Crystal & Symmetry & Case & Method & Remark & Result & measured \\
\hline
Ge2BiSb3Te8 & Cm & neutral Sb interstitial, 42-atom cell & hybrid DFT (HSE06) & - & theoretical gap between filled and empty levels 0.000 eV & - \\
β-vanadia & - & - & PET-OMAD-S+D3(BJ) (machine-learned potential) & - & volume 10.9 Å³/atom & V2O5 (Pmmn): volume = 12.65 Å³/atom (diffraction) \\
Cd$_{2}$SeTe$_{3}$Zn$_{2}$ & #156 & I incorporated on the Te sublattice ($\mathrm{I_{Te}}$) (site 2 of 3), 1-in-12 replacement & SG4 & doubtful: it includes the strain energy of another functional's geometry & substitution energy 0.55 eV & - \\
ScIn$_{2}$AlO$_{6}$ (scandium indium aluminum oxide) & #12 & - & r²SCAN+D3(BJ)-ATM & - & theoretical widest gap near the Fermi level 2.250 eV; theoretical gap between filled and empty levels 2.250 eV & - \\
As$_{5}$Ga$_{6}$P & #5 & - & MS0 & doubtful: it includes the strain energy of another functional's geometry & formation energy -0.37 eV/atom & - \\
NbWMo2Si8 & I4/mmm & neutral Si-on-Mo antisite, 24-atom cell, from the pure elements & PET-OMat-S (machine-learned potential) & - & formation energy 4.67 eV & - \\
Ca3Au4 & R-3 & Ag substituting for Au (site 1 of 3), 1 in 16 & GAM & doubtful: it includes the strain energy of another functional's geometry & substitution energy 0.86 eV & - \\
ScTa2Ga4 & - & (101) film, about 13 Å thick (on the ordered crystal's own axes) & DFT-LDA & - & work function 4.64 eV & - \\
TiMo$_{3}$N$_{4}$ (titanium molybdenum nitride) & #194 & C incorporated on the N sublattice ($\mathrm{C_{N}}$) (next to 6 Mo), 4.17% C substitution & HSE12 & - & density of states within about 0.4 eV of the Fermi level 0.348 states/eV per atom & - \\
As$_{3}$Bi$_{2}$La$_{6}$Sb & #12 & - & hybrid DFT (HSE06) & - & theoretical band gap 0.00 eV & - \\
Hf$_{2}$Ge (hafnium germanide) & #140 & - & r²SCAN+SOC & - & density of states within about 0.4 eV of the Fermi level 0.390 states/eV per atom & - \\
Cs$_{2}$F$_{4}$O$_{2}$W & #12 & (010)-oriented surface, film 12.3 angstroms in thickness & hybrid DFT (HSE06) & - & theoretical band gap 4.17 eV & - \\
Yb$_{2}$CdS$_{4}$ (ytterbium cadmium sulfide) & #141 & neutral Cd-on-S antisite defect ($\mathrm{Cd_{S}}$), periodic cell with 28 atoms & DFT (r2SCAN) & doubtful: a label or description may not fit the structure that was computed & mean outward shift of the defect site's first shell of neighbours 0.622 Å; largest shift of a host atom 1.699 Å & - \\
La4Pt3Zn & Pmm2 & neutral La vacancy (next to 3 Pt and 4 Zn), 32-atom cell & DFT (PBEsol) & - & density of states within about 0.4 eV of the Fermi level 0.790 states/eV per atom & - \\
BrINbSe$_{2}$ & #2 & nanosheet, layer count 1 & r²SCAN+rVV10 & - & cleavage energy 0.25 J/m2 & - \\
TaMo$_{2}$B$_{2}$ (tantalum molybdenum boride) & #127 & (100)-oriented surface, film 12.1 angstroms in thickness & PET-OMat-S (machine-learned potential) & - & surface energy 2.77 J/m2 & - \\